DFT results

Crystal; Space group; Case; Functional; Remark; Calculated band gap [eV]; experimental value
As1 B6; R-3m; -; DFT-HSE06; -; 3.39; band gap 3.47 eV
bismuth niobium oxide BiNbO₄; Pnna; -; G0W0 with spin-orbit coupling; -; 4.32; band gap 3.08 eV (powder, diffuse reflectance)
Ag1 B1 Hg2 S4; Pmn2₁; -; DFT-HSE06; -; 1.64; -
sodium silver oxide Na₃AgO₂; Ibam; -; DFT-HSE06; -; 2.28; -
Hf-Hg compound Hf₅Hg₃; P4/mmm; -; DFT-r2SCAN; -; 0.00; -
forsterite (Mg2SiO4); Pnma; -; DD-RSH-CAM; -; 9.11; band gap 8.8 eV (forsterite, 298 K, approximate value)
TlBi3Si6O18; P3; no spin; r2SCANh; -; 2.99; -
indium aluminum phosphide InAlP₂; P-4m2; -; evGW0; -; 2.53; In0.5Al0.5P (zincblende random alloy, F-43m): smallest direct gap 2.6 eV (film, low-temperature optical absorption)
MgCdSn2P4; I-4; -; DFT-HSE06; -; 1.67; -
sodium mercury oxide Na₂HgO₂; I4/mmm; -; DD-RSH-CAM with spin-orbit coupling; -; 4.55; -
Br1 Er1 Mo1 O4; P-1; -; an optimally tuned hybrid; 4f levels left out; 4.50; -
Fe11Ti5O24; P1; -; DFT-HSE06; -; 1.26; -
zirconium niobium carbide ZrNb₂C₃; C2/m; -; DFT-r2SCAN; -; 0.00; -
Zr4C3N; R-3m; -; r2SCAN+rVV10; -; 0.00; -
scandium indium sulfide ScInS₃; I4₁md; start: r²SCAN; GW (G0W0@r2SCAN); -; 2.33; -
erbium tantalum oxide ErTa₃O₉; P2₁/m; -; DFT-HSE06; 4f levels left out; 4.97; -
Cu1 Ge4 O12 Tb2; P-1; -; DFT-HSE06; 4f levels left out; 4.41; -
calcium cadmium selenide Ca₂CdSe₃; C2/c; -; r2SCAN+rVV10; -; 2.05; -
bismuth indium oxide Bi₃InO₆; R-3; -; DFT-HSE06; -; 3.31; -
C8 F8; I4₁/a; -; DFT-HSE06; -; 5.55; C8 F8 (fluorographene): optical gap 3.8 eV (298 K, sheets dispersed in acetone, band-to-band emission peak, photoluminescence)
Sm2Au2Hg; P4/mbm; -; r2SCAN+rVV10; 4f levels left out; 0.00; -
lutetium zirconium oxide Lu₂ZrO₅; P-1; -; DFT-HSE06; -; 5.46; -
Al1 O4 Sb1; Cmmm; -; evGW0; -; 5.02; -
SrZrO3; Cmcm; -; DD-RSH-CAM with spin-orbit coupling; -; 6.36; -
lutetium gallium aluminum nitride LuGa₂₄Al₇N₃₂; P1; -; r2SCANh; -; 3.61; -
cesium cadmium arsenide CsCd₄As₃; P4/mmm; -; DFT-HSE06; -; 0.84; -
Cr7 Mg16 N24 S1; Pm; -; DFT-HSE06; -; 0.67; -
Ag-Au-Sn compound AgAu₄Sn; C2; -; DFT-r2SCAN; -; 0.00; -
HfPt2Cu; Pmmn; -; DFT-r2SCAN; -; 0.00; -
CdIn4Sb4Se; R3m; -; DFT-HSE06; -; 0.27; -
calcium hafnium tantalum oxide Ca₂₃Hf₄TaO₃₂; Cmmm; -; DFT-HSE06; -; 1.79; -
chromium titanium telluride CrTiTe₅; P2₁/m; -; r2SCAN+rVV10; -; 0.00; -